Computed values

compound & symmetry & case & experiment & method & volume [A^3/atom] \\
\hline
lutetium gold germanide (LuAuGe) & P6_3mc & - & volume = 19.68 Å³/atom (diffraction) & PET-OMAD-S (machine-learned potential) & 19.5 \\
indium phosphide (InP) & - & +2% (111) biaxial strain & unstrained InP (F-43m): volume = 25.03 Å³/atom (diffraction) & Vashishta (force field) & 25.9 \\
beta-Ga2O3 & - & - & volume = 10.44 Å³/atom (273 K, diffraction) & DFT (PBEsol) & 10.6 \\
beryllium telluride (BeTe) & F-43m & +1% axial strain in the [111] direction & - & DFT (PBEsol) & 22.2 \\